The (11-21) surface of CaBeSbH [P3m1] was studied in r2SCAN (remark: may be polar), where its E_surf equals 0.80 J m⁻².
Ti5Sb [Cmmm] was studied in r2SCAN, where its bulk modulus equals 110 GPa.
Within HSE06, RhNiLu2O6 [P21/c] is found to have a total magnetic moment per atom of 0.10 μB/atom.
Within r2SCAN+U, CrLi2O3 [C2/c] is found to have a mean atomic volume of 9.9 Å3/atom.
Os3Mn5 [Cmmm] was studied in r2SCAN+DMFT at 600 K with a fixed double counting, where its proportion of states on the magnetic ions at the poorer edge of the DMFT band gap, defined as 0 if the gap is absent or set by a broad band equals 0.00 %.
CdLiRbTe2 [I-4m2] was studied in HSE06, where its computed lowest direct bandgap equals 2.28 eV and its bandgap calculated with spin–orbit coupling (SOC) equals 2.05 eV.
Within PBEsol, the (10-11) surface of Th2NbB6C3 [P6/mmm] is found to have a vacuum work function of 3.20 eV.
Measurements on Bi2LaO4Cl (P21/c) find a band gap of 2.79 eV (powder, optical absorption edge). Within DD-r2SCANH with spin-orbit coupling, Bi2LaO4Cl [P21/c] is found to have a computed bandgap of 3.94 eV.
Zn3TeS2 [Cc] was studied in G0W0@r2SCAN, where its computed difference between the direct and fundamental G0W0 band gaps without excitonic effects equals 0.00 eV.
Within r2SCAN, the (10-1) surface plane of Mo4FeSr5O15 [C2/m] is found to have an E_surf of 1.37 J m⁻².
Within r2SCAN, the (110) surface plane of SnMnCo2 [F-43m] is found to have an E_surf of 1.11 J m⁻².
TiZn2In [P4/mmm] was studied in r2SCAN, where its computed bandgap equals 0.00 eV.
As measured, ZnS0.5Te0.5 (alloy) has a band gap of 2.36 eV. Zn2TeS [P-4m2] was studied in HSE06+D3, where its computed bandgap equals 1.95 eV.
Ti4InN3 [P63/mmc] was studied in the RPA on formation and cohesion (on r2SCAN's orbitals), where its cohesive energy in the random-phase approximation equals 5.84 eV atom⁻¹.
Ba2S3 [I41md] was studied in r2SCAN+rVV10, where its enthalpy of formation equals -1.96 eV atom⁻¹.
TiGeO4 [Cmmm] was studied in r2SCAN, where its bulk modulus equals 241 GPa.